We ran CHGNet 0.3.0 (machine-learned potential) on K$_{2}$SeOF$_{4}$ (space group No. 63) (remark: without LO-TO splitting) and found that its highest zone-center phonon frequency is 893 cm-1. We ran DFT-LDA on defect chalcopyrite CdIn2Te4 (space group I-4) (remark: without LO-TO splitting) and found that its highest zone-center phonon frequency is 179 cm-1. Experiment gives CdIn2Te4 (I-42m) a highest zone-centre phonon of 169 cm⁻¹ (infrared reflectivity). When zinc telluride (ZnTe) (+2.4% biaxial strain in the (001) plane) is calculated with SevenNet-0 (machine-learned potential) (remark: without LO-TO splitting), the highest zone-center phonon frequency is 151 cm-1. Experiment gives unstrained ZnTe (zinc blende, F-43m) a highest zone-centre phonon of 177 cm⁻¹ (single crystal, 300 K, off-resonance Raman). When AlBAs$_{2}$ (space group No. 160) (on the lattice of GaBAs2) is calculated with DFT (PBEsol) (remark: without LO-TO splitting), the highest zone-center phonon frequency is 643 cm-1. When SnGeGaSb$_{3}$Te$_{8}$ (space group No. 6) is calculated with PET-OMat-S (machine-learned potential) (remark: without LO-TO splitting), the highest zone-center phonon frequency is 161 cm-1. When rock-salt chromium nitride (space group No. 225) is calculated with MACE-MPA-0 (machine-learned potential) (remark: not the ground state; without LO-TO splitting), the highest zone-center phonon frequency is 223 cm-1. Experimentally, CrN (Fm-3m) has a highest zone-centre phonon of 403 cm⁻¹ (film, 300 K, far-infrared ellipsometry). We ran r2SCAN meta-GGA on MoSiC$_{2}$ (space group No. 156) (remark: without LO-TO splitting) and found that its highest zone-center phonon frequency is 777 cm-1. We ran DFT (PBEsol) on CsBrF6 (space group R-3) (-2.25% uniaxial strain along [0001], other dimensions held) (remark: without LO-TO splitting) and found that its highest zone-center phonon frequency is 552 cm-1. As measured, unstrained CsBrF6 (R-3) has a highest zone-centre phonon of 562 cm⁻¹ (powder, Raman). When NaCl-type tin monosulfide (+1% biaxial strain in the (001) plane) is calculated with DFT (PBEsol) (remark: without LO-TO splitting), the highest zone-center phonon frequency is 33 cm-1. We ran PET-OMat-S (machine-learned potential) on RhCu$_{3}$ (space group No. 166) (remark: without LO-TO splitting) and found that its highest zone-center phonon frequency is 251 cm-1. When ZrN (space group P63/mmc) (-0.5% biaxial strain in the (0001) plane) is calculated with DFT (PBE) (remark: without LO-TO splitting), the highest zone-center phonon frequency is 618 cm-1. We ran PET-OMat-S (machine-learned potential) on LiCuPbN$_{2}$ (space group No. 115) (remark: without LO-TO splitting) and found that its highest zone-center phonon frequency is 447 cm-1. We ran DFT-LDA on ordered In$_{0.5}$Ga$_{0.5}$P (space group No. 156) (remark: without LO-TO splitting) and found that its highest zone-center phonon frequency is 363 cm-1. In the lab, In0.5Ga0.5P (alloy, F-43m) shows a highest zone-centre phonon of 372 cm⁻¹ (infrared transmission). When ordered Mg$_{0.5}$Zn$_{0.5}$SiO$_{3}$ (space group No. 146) is calculated with SevenNet-0+D3(BJ) (machine-learned potential) (remark: without LO-TO splitting), the highest zone-center phonon frequency is 790 cm-1. When cobalt monogermanide (CoGe) (space group No. 221) is calculated with DFT (PBEsol) (remark: without LO-TO splitting), the highest zone-center phonon frequency is 179 cm-1. We ran SevenNet-0 (machine-learned potential) on La$_{2}$TiScO$_{6}$ (space group No. 123) (remark: without LO-TO splitting) and found that its highest zone-center phonon frequency is 694 cm-1. When B3 magnesium telluride is calculated with PBEsol+D3(BJ) (remark: without LO-TO splitting), the highest zone-center phonon frequency is 259 cm-1. Experiment gives MgTe (phase not stated) a zone-centre TO phonon of 235 cm⁻¹ (300 K, Raman spectroscopy). We ran SevenNet-0 (machine-learned potential) on ordered InP$_{0.4}$As$_{0.6}$ (space group No. 160) (remark: without LO-TO splitting) and found that its highest zone-center phonon frequency is 301 cm-1. We ran DFT (PBEsol) on EuGe2-type calcium disilicide (space group No. 164) (-1.5% biaxial strain in the (11-20) plane) (remark: without LO-TO splitting) and found that its highest zone-center phonon frequency is 450 cm-1. As measured, unstrained CaSi2 (layered Zintl phase, R-3m) has a highest zone-centre phonon of 415 cm⁻¹ (powder, Raman spectroscopy). When rutile germanium dioxide (space group No. 136) (-3.6% uniaxial strain along [001], other dimensions held) is calculated with rigid-ion Morse (force field) (remark: without LO-TO splitting), the highest zone-center phonon frequency is 1017 cm-1. In the lab, unstrained GeO2 (rutile, P42/mnm) shows a highest zone-centre phonon of 870 cm⁻¹ (single crystal, nonpolarized backscattering Raman). We ran PET-MAD-S 1.6 (machine-learned potential) on MoPb2 (space group P6222) (remark: without LO-TO splitting) and found that its highest zone-center phonon frequency is 156 cm-1. When Ru7Co (space group P4/mmm) is calculated with MACE-MPA-0 (machine-learned potential) (remark: without LO-TO splitting), the highest zone-center phonon frequency is 177 cm-1. When L12 LuAl$_{3}$ (space group No. 221) (+2% biaxial strain in the (001) plane, other dimensions held) is calculated with DFT (PBE) (remark: without LO-TO splitting), the highest zone-center phonon frequency is 268 cm-1. When ordered Ga$_{0.5}$Al$_{0.5}$N (space group No. 156) (on the lattice of InAlN2) is calculated with DFT (PBE) (remark: without LO-TO splitting), the highest zone-center phonon frequency is 549 cm-1.